| formula | space group | case | theory | result | measured |
|---|---|---|---|---|---|
| germanium selenide | P-3m1, #164 | - | r²SCAN+D4 | volume 25.9 Å³ per atom | GeSe (Pnma): volume = 22.57 Å³/atom (diffraction) |
| KCoB<sub>3</sub>O<sub>6</sub> | C222<sub>1</sub>, #20 | - | r2SCAN | density 2.35 g/cm³; energy above competing phases 103 meV/atom; cohesive energy 5.98 eV/atom | - |
| Sc<sub>5</sub>Ti<sub>4</sub>N<sub>7</sub> | C2/m, #12 | isolated O solute atom | r2SCAN | heat of solution of O on N's site -6.92 eV; heat of solution of O on N's site at saturation 0.09 eV; change of volume by one atom of O on N's site -1.7 Å³ | - |
| Pt<sub>4</sub>Cu<sub>2</sub>ZnAl | Cmmm, #65 | - | r2SCAN | bulk modulus 212 GPa | - |
| Nb2InC MAX phase | P63/mmc | - | r2SCAN | shear modulus 104 GPa; Young's modulus 259 GPa | - |
| LaNi<sub>2</sub> | P6<sub>3</sub>/mmc, #194 | (10-12)-oriented surface, nonmagnetic calculation | r2SCAN | surface energy 1.02 J/m² | - |
| Na2AgSb | Cmcm | - | an optimally tuned hybrid with spin-orbit coupling | theoretical band gap 1.23 eV | - |
| larnite (dicalcium silicate) | - | (010)-oriented surface | r2SCAN | surface energy 1.00 J/m² | - |